Simulation summary

SrPd3O4 [Pm-3n], N substituting for O, 1 in 16; r2SCAN meta-GGA; unit cell dimension a: 5.852 angstrom; ⟨d_NN⟩ (dopant site, 3-fold coordination): 1.988 angstrom; relative change in volume per atom: -0.011 %
hexagonal antiperovskite LiBa3N; r2SCAN meta-GGA; unit cell dimension a: 8.272 angstrom; c: 6.872 angstrom; vs experiment: a = 8.182, c = 6.922 Å (powder X-ray diffraction)
monoclinic ZrTi3Si4 (zirconium titanium silicide) [#6]; DFT (PBEsol); unit cell dimension a: 5.055 angstrom; unit cell dimension b: 3.660 angstrom; c: 6.595 angstrom; angle between the a and c axes of the conventional cell: 90.66 degrees
InAlO3 [R32], Ti substituting for Al, 1 in 8; DFT (PBE); unit cell dimension a: 5.273 angstrom; c: 13.83 angstrom; ⟨d_NN⟩ (dopant site, 6-fold coordination): 2.039 angstrom; relative change in volume per atom: 1.731 %
hexagonal WS2 (tungsten sulfide) [#194]; PBE+D3(BJ); unit cell dimension a: 3.154 angstrom; c: 12.13 angstrom; vs experiment: a = 3.154, c = 12.362 Å (tungstenite)
cubic HgTi3 intermetallic [#221], gallium on the mercury site, 1 in 8; DFT-LDA; unit cell dimension a: 4.022 angstrom; ⟨d_NN⟩ (dopant site, 12-fold coordination): 2.783 angstrom; relative change in volume per atom: -1.050 %
trigonal Sn2Ge3Si3 [#156], indium on the tin site (next to 1 Ge and 3 Si), 25% In; r2SCAN meta-GGA; unit cell dimension a: 4.068 angstrom; c: 13.70 angstrom; ⟨d_NN⟩ (dopant site, 4-fold coordination): 2.605 angstrom; relative change in volume per atom: -0.384 %
Si3GeO8 [C2/m]; DFT (PBEsol); unit cell dimension a: 8.472 angstrom; unit cell dimension b: 5.460 angstrom; c: 4.248 angstrom; ρ_calc: 4.815 g/cm³; average nearest-neighbor distance ⟨d_NN⟩: 1.775 angstrom; angle between the a and c axes of the conventional cell: 90.45 degrees
open-framework Si (Si24) [Cmcm]; DFT (PBE); unit cell dimension a: 3.850 angstrom; unit cell dimension b: 10.75 angstrom; c: 12.75 angstrom; vs experiment: a = 3.815, b = 10.684, c = 12.628 Å (single crystal, 100 K, single-crystal X-ray diffraction, on the paper's own axes)
chalcopyrite CuAlS2, bromine on the sulfur site, 1 in 16; DFT (PBE); unit cell dimension a: 5.390 angstrom; c: 10.62 angstrom; ⟨d_NN⟩ (dopant site, 4-fold coordination): 2.977 angstrom; relative change in volume per atom: 2.612 %
CoNi2Al3 [P21/m]; DFT (PBEsol); unit cell dimension a: 4.935 angstrom; unit cell dimension b: 4.019 angstrom; c: 7.009 angstrom; ρ_calc: 6.146 g/cm³; average nearest-neighbor distance ⟨d_NN⟩: 2.453 angstrom; angle between the a and c axes of the conventional cell: 90.37 degrees
monoclinic Hf3ZrS4Se4 [#6]; PBE+D3(BJ); unit cell dimension a: 5.949 angstrom; unit cell dimension b: 3.670 angstrom; c: 12.69 angstrom; ρ_calc: 6.419 g/cm³; average nearest-neighbor distance ⟨d_NN⟩: 2.583 angstrom; angle between the a and c axes of the conventional cell: 90.20 degrees
Ga4Al4As7Sb [Pm], Zn substituting for Al (site 3 of 4), 1 in 8; DFT (PBEsol); unit cell dimension a: 7.047 angstrom; unit cell dimension b: 4.008 angstrom; c: 13.45 angstrom; ⟨d_NN⟩ (dopant site, 4-fold coordination): 2.436 angstrom; relative change in volume per atom: -0.429 %
Heusler MnRh2Sn; DFT (PBEsol); unit cell dimension a: 6.219 angstrom; ρ_calc: 10.48 g/cm³; average nearest-neighbor distance ⟨d_NN⟩: 2.693 angstrom; smallest interatomic separation: 2.693 angstrom; vs experiment: a = 6.242 Å (L2_1 Heusler, 293 K)
tetragonal Hf2SnSiO8 [#119]; DFT (PBEsol); unit cell dimension a: 6.681 angstrom; c: 6.361 angstrom; ρ_calc: 7.390 g/cm³; average nearest-neighbor distance ⟨d_NN⟩: 1.839 angstrom; mean separation ⟨d⟩ between hafnium and its 4 closest neighbors: 2.112 angstrom
ZrTaN2 [P-6m2]; DFT (PBE); unit cell dimension a: 3.065 angstrom; c: 5.580 angstrom; ρ_calc: 10.98 g/cm³; average nearest-neighbor distance ⟨d_NN⟩: 2.232 angstrom; mean separation ⟨d⟩ between zirconium and its 6 closest neighbors: 2.297 angstrom
orthorhombic TiTaSi4 (titanium tantalum silicide) [#22]; DFT (PBEsol); unit cell dimension a: 4.775 angstrom; unit cell dimension b: 8.247 angstrom; c: 8.563 angstrom
tetragonal HfZrN2 (hafnium zirconium nitride) [#123], lead on the zirconium site, under +1% of biaxial strain in the (001) plane, 25% Pb; DFT (PBEsol); unit cell dimension a: 3.232 angstrom; c: 4.628 angstrom; ⟨d_NN⟩ (dopant site, 6-fold coordination): 2.417 angstrom; relative change in volume per atom: 2.492 %
monoclinic Au3Cu5Sn8 intermetallic [#10], indium on the tin site (site 3 of 4), 1 in 16; r2SCAN meta-GGA; unit cell dimension a: 5.222 angstrom; unit cell dimension b: 4.205 angstrom; c: 14.66 angstrom; ⟨d_NN⟩ (dopant site, 6-fold coordination): 2.790 angstrom; relative change in volume per atom: -0.258 %
tetragonal NbC (niobium carbide) [#139], boron on the carbon site, under +1.6% of biaxial strain in the (001) plane, 1 in 16; DFT (PBEsol); unit cell dimension a: 3.196 angstrom; c: 4.431 angstrom; ⟨d_NN⟩ (dopant site, 6-fold coordination): 2.269 angstrom; relative change in volume per atom: 0.152 %
Li2TaNbN4 [C2/m]; DFT-LDA; unit cell dimension a: 10.04 angstrom; unit cell dimension b: 3.053 angstrom; c: 5.287 angstrom; ρ_calc: 7.153 g/cm³; average nearest-neighbor distance ⟨d_NN⟩: 2.116 angstrom; angle between the a and c axes of the conventional cell: 100.1 degrees
Mo; DFT (PBEsol); unit cell dimension a: 3.131 angstrom; ρ_calc: 10.38 g/cm³; average nearest-neighbor distance ⟨d_NN⟩: 2.711 angstrom; smallest interatomic separation: 2.711 angstrom; vs experiment: a = 3.147 Å (powder, 298 K, X-ray diffraction), density 10.2 g/cm³ (bc cubic, 293 K)
tetragonal InGa2Sb3 (indium gallium antimonide) [#119]; DFT (PBEsol); unit cell dimension a: 4.421 angstrom; c: 18.75 angstrom
hexagonal ZrTi5 intermetallic [#187]; DFT (PBEsol); unit cell dimension a: 2.942 angstrom; c: 14.14 angstrom
tetragonal KZn4As3 (potassium zinc arsenide) [#123]; r2SCAN meta-GGA; unit cell dimension a: 4.126 angstrom; c: 10.21 angstrom
trigonal TiSn2Se6 (titanium tin selenide) [#164]; r²SCAN+D3(BJ); unit cell dimension a: 3.743 angstrom; c: 18.48 angstrom
trigonal Pt4S2Se3Te3 [#156], chlorine on the sulfur site (site 1 of 2), 25% Cl; r²SCAN+D3(BJ); unit cell dimension a: 3.821 angstrom; c: 20.71 angstrom; ⟨d_NN⟩ (dopant site, 3-fold coordination): 2.683 angstrom; relative change in volume per atom: 0.494 %
rock salt PbSe [#225], iodine on the selenium site, 25% I; DFT-LDA; unit cell dimension a: 6.178 angstrom; ⟨d_NN⟩ (dopant site, 6-fold coordination): 3.151 angstrom; relative change in volume per atom: 6.767 %
GeSi7 [R3m], Ga substituting for Si (site 1 of 7), 1 in 28; DFT (PBEsol); unit cell dimension a: 3.860 angstrom; c: 38.01 angstrom; ⟨d_NN⟩ (dopant site, 4-fold coordination): 2.402 angstrom; relative change in volume per atom: 0.384 %
trigonal InBP2 [#156]; r2SCAN meta-GGA; unit cell dimension a: 3.644 angstrom; c: 6.309 angstrom; ρ_calc: 4.294 g/cm³; average nearest-neighbor distance ⟨d_NN⟩: 2.133 angstrom; smallest interatomic separation: 1.953 angstrom
rhombohedral Hf3Si3N8 [#146]; DFT (PBE); unit cell dimension a: 9.250 angstrom; c: 6.713 angstrom
tetragonal Nb4TiN5 (niobium titanium nitride) [#139], tantalum on the niobium site (site 1 of 2), 1 in 20; r2SCAN meta-GGA; unit cell dimension a: 3.090 angstrom; c: 22.05 angstrom; ⟨d_NN⟩ (dopant site, 6-fold coordination): 2.135 angstrom; relative change in volume per atom: 0.173 %